DFT results

Crystal	Space group	Case	Theory	Remark	Result	lab value
Bi4Se3S3	Pmc21	-	r2SCAN+D4	-	E_f -0.4 eV/atom	-
YWB4	Pbam	-	hybrid DFT (HSE06)	-	calculated band gap 0.4 eV	-
barium titanium oxide Ba2Ti5O9	P4/mmm	-	DFT (r2SCAN)	the magnetic order is undecided	maximum on-site magnetic moment 0.35 μB; magnetization 0.02 T; abs((N_↑ − N_↓)/(N_↑ + N_↓)) at E_F 37 %; min(E_non-FM) − E_FM -4 meV per magnetic atom	-
C1 N2 Pb1	Pnma	-	G₀W₀@r2SCAN (with r2SCAN's spin-orbit coupling added)	-	calculated G0W0+SOC direct band gap 3.10 eV; calculated E_g,dir − E_g (G0W0+SOC) 0.30 eV	-
Al1 N1 O2 Zn2	Pca21	-	the study of doping limits (r2SCAN, against HSE06's band edges)	-	p-type doping limit above the VBM 2.00 eV; n-type dopability limit below the conduction-band minimum (CBM) 0.29 eV; min(n-type doping limit below CBM, p-type doping limit above VBM) 0.29 eV	-
lanthanum gold telluride La4AuTe3	Cmmm	-	r2SCAN+rVV10	-	bulk modulus K 59 GPa	-
zirconium selenide ZrSe5	Cmcm	-	r2SCAN+D4	-	energy cost of exfoliation per unit area (ΔE_exf) 13.78 meV/Å^2	-
thallium bismuth magnesium oxide TlBi16Mg7O48	Fmmm	-	DFT-PBEsol	-	E_f -1.3 eV/atom	-
LN-type ZnSnO3	-	-	r2SCAN with spin-orbit coupling	-	Rashba character of the spin texture around the conduction band minimum in r²SCAN 0.00 %; valley splitting at the valence band maximum (r2SCAN) 0.000 meV	-
VPt8	I4/mmm	(110) surface	DFT (r2SCAN)	-	WF 5.4 eV	-
As2 Ba2 Se5	P21	-	DFT (r2SCAN)	-	bulk modulus K 26 GPa	-
yttrium tantalum carbide YTa3C4	Cmmm	-	DFT (r2SCAN)	-	elongation of the crystal's equilibrium form 1.08; degree of flatness of the equilibrium particle shape 1.012; average surface energy of the equilibrium crystal shape 1.43 J m⁻²; formation energy of a 5 nm nanoparticle -0.478 eV/atom; Wulff shape sphericity Ψ 0.81	-
BaCaBi3 intermetallic	Pnna	-	r2SCAN+rVV10, harmonic	-	min ω_opt(Γ) (r2SCAN, < 0 if imaginary) 9 1/cm; max. phonon frequency at q = 0 (r2SCAN, without NAC) 179 1/cm; DFT (r2SCAN) frequency of the lowest-lying period-doubling lattice mode (imaginary taken as negative) -17 1/cm; frequency of the most unstable phonon mode from r2SCAN (negative, or 0 if all modes are stable) -17 1/cm; maximum phonon frequency (r2SCAN) 179 1/cm	-
PtC2O4N3H8Cl2	P-1	-	r2SCAN+rVV10	-	V/N 11 Å^3/atom	volume 10.68 Å³/atom (293 K, diffraction)
sulvanite-type Cu3TaTe4	-	(100) facet	the study of adsorption in HSE06 (starting from r2SCAN's structures)	-	energy of adsorption of CO from the Heyd–Scuseria–Ernzerhof (HSE06) functional -1.16 eV	-
Mn4Ni15Ga intermetallic	P4/mmm	-	DFT (r2SCAN)	-	bulk modulus K 192 GPa	-